First-principles data

Rh2Co3 (I4/mmm)
functional: vdW-DF-cx
density of states within about 0.2 eV of the Fermi level: 1.363 states/eV per atom
spin polarisation near the Fermi level: -19.22 %
largest spin moment on one atom: 1.613 μB

RuPtGe2Si2 (R-3m)
functional: r2SCAN
formation energy: -0.24 eV per atom

lutetium sulfide (R-3m), +1% biaxial strain in the (0001) plane
functional: HSE06+D3
computed band gap: 3.15 eV
expt.: unstrained Lu2S3 (R-3c): band gap = 3.44 eV (295 K, optical absorption edge)

Ag<sub>3</sub>TeO<sub>3</sub>F<sub>3</sub> (R3)
functional: r²SCAN+rVV10
mean electron effective mass: 0.25 electron masses

ordered Ba<sub>0.5</sub>Sr<sub>0.5</sub>ZnCl<sub>4</sub> (I-4)
functional: PET-OMat-S (machine-learned potential)
formation energy: -2.01 eV per atom

FeNi<sub>5</sub>Al (P4/mmm)
functional: PET-OMat-S (machine-learned potential)
remark: not the ground state
bulk modulus: 150 GPa

AlB<sub>4</sub>N<sub>5</sub> (I-4)
functional: r2SCAN
elastic Debye temperature: 1563 K

ZrV<sub>2</sub>Se<sub>4</sub>Te<sub>2</sub> (P3m1), spins ferromagnetic
functional: HSE06
computed band gap: 0.00 eV

NbMoAgAl<sub>5</sub> (Pmm2)
functional: PBEsol
bulk modulus: 141 GPa

AlB<sub>4</sub>Sb<sub>3</sub>As<sub>2</sub> (R3m), +1.5% uniaxial strain along [11-20]
functional: r2SCAN
remark: doubtful: the cells may differ in a second way, such as a distortion that only some of them made, so their differences needn't come from the stated change
density of states within about 0.2 eV of the Fermi level: 0.228 states/eV per atom

BaCu<sub>2</sub>O<sub>2</sub> (I4<sub>1</sub>/amd), +2% uniaxial strain along [001]
functional: r2SCAN
energy relative to the unstrained cell: 1.821 meV/atom
uniaxial stress, positive in tension: 1.801 GPa

CrAl<sub>3</sub> (I4/mmm), +1% uniaxial strain along [001]
functional: r2SCAN
remark: not the ground state; doubtful
orbital moment of the most magnetic element: -0.004 μB
energy relative to the unstrained cell: 0.892 meV/atom
uniaxial stress, positive in tension: 1.899 GPa

Ti<sub>2</sub>N<sub>2</sub>S (Cmc2<sub>1</sub>), +2% uniaxial strain along [001], other dimensions held
functional: PBEsol
lowest optical phonon at the zone centre (negative if imaginary): 63.21 cm⁻¹
mean electronic relative permittivity: 7.955
long-wavelength refractive index (mean over directions): 2.821

W3CrO12 (I4mm)
functional: PBEsol
remark: doubtful
extinction coefficient at 589 nm: 1.166

Rh<sub>5</sub>Co (P-3m1)
functional: r2SCAN
remark: doubtful
volume: 13.4 Å³ per atom

Pb3Ag2Zn2P4 (P-3m1)
functional: HSE12s
density of states within about 0.4 eV of the Fermi level: 0.113 states/eV per atom